Computed values

We ran rMS-RPBEl on NbZn3 (P-6m2, No. 187) and found that its calculated electronic band gap is 0.0 eV.
When a (110)-oriented surface of As2Co2Ni3 (Ibam, No. 72) (10.0-Å-thick slab) is calculated with DFT-r2SCAN, the calculated electronic band gap is 0.0 eV.
When a (100)-oriented surface of CdO4Se (Pmn21, No. 31) (6.6-Å-thick slab) is calculated with HSE06@PBE, the calculated electronic band gap is 4.1 eV.
When a (110)-oriented surface of Al5CoNi2Ru2 (P4/mmm, No. 123) (4.2-Å-thick slab) is calculated with PBEsol+SOC, the calculated electronic band gap is 0.0 eV.
We ran DFT-r2SCAN on a (110)-oriented surface of BaSiSr (F-43m, No. 216) (5.5-Å-thick slab) and found that its calculated electronic band gap is 0.4 eV.
We ran N12-SX on GaPRb (C2/m, No. 12) and found that its calculated electronic band gap is 1.1 eV.
When a (100)-oriented surface of NiPS (P21/c, No. 14) (11.0-Å-thick slab) is calculated with DFT-PBEsol, the calculated electronic band gap is 0.0 eV.
When ZrSnO4 (Pmma) is calculated with DD-RSH-CAM, the calculated electronic band gap is 4.8 eV.
We ran rMS-RPBEl on NbRh3Ti2 (P4/mmm, No. 123) and found that its calculated electronic band gap is 0.0 eV.
We ran PBEsol+D3(BJ) on BiCs4Na4Sb3Tl4 (R3m, No. 160) and found that its calculated electronic band gap is 0.4 eV.
We ran HSEsol on a 2D slab of h-BN (N = 3 layers) and found that its calculated electronic band gap is 5.6 eV. As measured, BN (hexagonal, P63/mmc) has a band gap of 5.9 eV (monolayer, 298 K, approximate value).
When a (110)-oriented surface of NbO4Ti (I41md, No. 109) (9.4-Å-thick slab) is calculated with HISS, the calculated electronic band gap is 1.3 eV.
When the (11-20) surface of Hf4GeC2P (P-6m2) (5.0 Å film) is calculated with DFT-HSE06, the calculated electronic band gap is 0.0 eV.
We ran rSCAN on a (311)-oriented surface of cubic Mg2Si (11.4-Å-thick slab) and found that its calculated electronic band gap is 0.2 eV. In the lab, bulk Mg2Si (antifluorite, Fm-3m) shows a band gap of 0.77 eV (0 K, indirect).
We ran HSE12s on a (100)-oriented surface of CoGeV (Pnma, No. 62) (14.9-Å-thick slab) and found that its calculated electronic band gap is 0.0 eV.
We ran DFT-HSE06 on B6LuMgSc (P-6m2, No. 187) and found that its calculated electronic band gap is 0.0 eV.
We ran v2-sregTM on CaGeIr2Si (I4mm, No. 107) and found that its calculated electronic band gap is 0.0 eV.
We ran MS-B86bl on a 2D slab of FGaSe (Pnnm, No. 58) (1L nanosheet) and found that its calculated electronic band gap is 3.4 eV.
We ran DFT (LDA) on a 2D slab of GeI2 (R-3m, No. 166) (1L nanosheet) and found that its calculated electronic band gap is 2.0 eV. When bulk GeI2 (P-3m1) is measured, the band gap is 2.59 eV (optical measurement).
When Ge3PbSSeTe2 (Cm, No. 8) is calculated with HISS, the calculated electronic band gap is 0.9 eV.
When Ir2LiNaSn2Ti2 (P-4m2, No. 115) is calculated with SCAN+rVV10, the calculated electronic band gap is 1.2 eV.
We ran HSE12s on a (100)-oriented surface of B2BaIrRh (I-4m2, No. 119) (7.8-Å-thick slab) and found that its calculated electronic band gap is 0.0 eV.
When the (001) surface of Sr4IrPd (C2/c) (12.8 Å film) is calculated with DFT-HSE06, the calculated electronic band gap is 0.0 eV.
We ran DFT-PBEsol on O2Si (P21/c, No. 14) and found that its calculated electronic band gap is 5.6 eV. Measurements on O2Si (phase not stated) find a band gap of 9.0 eV (300 K).
When the (11-20) surface of NaLiBe2As2 (P-3m1) (5.7 Å film) is calculated with sX-LDA, the calculated electronic band gap is 1.5 eV.
We ran rMS-RPBEl on a thin (001)-oriented layer of Sb2ScY (~8 Å thick ({110} of the parent cubic lattice), outermost Sb replaced by P) and found that its calculated electronic band gap is 0.3 eV.
When a (10-10)-oriented surface of AlAs3Ga5N3 (P31m, No. 157) (10.7-Å-thick slab) is calculated with DFT-r2SCAN, the calculated electronic band gap is 0.3 eV.
When a thin (010)-oriented layer of BaPZn (~12 Å thick, indexed on the ordered crystal's axes, outermost Zn replaced by Cu) is calculated with DFT-HSE06, the calculated electronic band gap is 0.9 eV.
When a (11-20)-oriented surface of HfN4Nb2W (P-6m2, No. 187) (7.4-Å-thick slab) is calculated with DFT-PBEsol, the calculated electronic band gap is 0.0 eV.
When PtSeTe (P21/m) is calculated with HSE12, the calculated electronic band gap is 0.0 eV.
When a (100)-oriented surface of AgF6V (C2/m, No. 12) (11.8-Å-thick slab) is calculated with DFT-r2SCAN, the calculated electronic band gap is 1.0 eV.
We ran DFT-HSE06 on a 2D slab of GeInSbTe4 (R3m, No. 160) (N = 2 layers) and found that its calculated electronic band gap is 0.4 eV.